Computed values

Task: estimate the r²SCAN result for ZnRuSi4 (I4/mcm, tetragonal).
Answer: theoretical band gap 0.00 eV

Task: estimate the HSE result for Cd(H2PO4)2·2H2O (P2_1/c, monoclinic).
Answer: theoretical band gap 6.42 eV

Q: What does HSE give for YbLiCs2I6 (Fm-3m, cubic)?
A: The theoretical band gap is 1.23 eV.

Q: What does r²SCAN give for GaTlSb2O8 (Cmmm, orthorhombic)?
A: The theoretical band gap is 1.05 eV.

Task: estimate the r²SCAN result for PtRu2Y4 (R-3m, rhombohedral).
Answer: theoretical band gap 0.00 eV

Task: estimate the HSE result for MnRhTaO6 (P42nm).
Answer: theoretical band gap 2.15 eV

Task: estimate the HSE result for RbLa2CoO5 (P4/mbm).
Answer: theoretical band gap 3.16 eV

Q: What does r²SCAN+U give for Li2NiGaO4 (P2/m)?
A: The theoretical band gap is 0.24 eV.

Q: What does HSE give for Bi2Se3 (R-3c)?
A: The theoretical band gap is 1.02 eV.
In the lab, Bi2Se3 (phase not stated) shows a band gap of 0.3 eV (direct).

Q: What does r²SCAN+rVV10 give for TcI2F2 (Immm, orthorhombic)?
A: The theoretical band gap is 0.80 eV.

Q: What does r²SCAN give for WHoB4 (Pbam, orthorhombic) (remark: 4f levels left out)?
A: The theoretical band gap is 0.27 eV.

Task: estimate the HSE result for PdTbSb (P6_3/mmc, hexagonal) (remark: 4f levels left out).
Answer: theoretical band gap 0.00 eV

Task: estimate the HSE result for RhNiF6 (P312, trigonal).
Answer: theoretical band gap 1.97 eV

Q: What does HSE give for PuNp2Sr3N6 (C2/m, monoclinic)?
A: The theoretical band gap is 0.72 eV.

Task: estimate the HSE result for La3MgAlSe7 (P63).
Answer: theoretical band gap 2.89 eV

Q: What does GW (G0W0 from r²SCAN) give for BaAl2O(BO3)2 (R32)?
A: The theoretical band gap is 8.01 eV.
Experimentally, BaAl2O(BO3)2 (R32) has an optical gap of 6.19 eV.

Q: What does r²SCAN give for Sr2YBiO6 (P21/c)?
A: The theoretical band gap is 2.80 eV.

Q: What does HSE give for Bi2TlO4Cl (P4/mmm, tetragonal)?
A: The theoretical band gap is 2.35 eV.

Task: estimate the HSE result for La2GeB2O8 (Pbcn, orthorhombic).
Answer: theoretical band gap 6.47 eV

Task: estimate the HSE result for PuCs2I2Cl4 (C2/m, monoclinic).
Answer: theoretical band gap 1.91 eV

Q: What does HSE give for PdSc2Ge2 (P4/mbm, tetragonal)?
A: The theoretical band gap is 0.00 eV.

Task: estimate the HSE result for C6H20N4Si (P-1, triclinic).
Answer: theoretical band gap 5.13 eV

Task: estimate the HSE result for FeFrSe2 (C2/c, monoclinic).
Answer: theoretical band gap 2.17 eV

Q: What does HSE give for NbTlCsCl6 (C2/c, monoclinic)?
A: The theoretical band gap is 1.56 eV.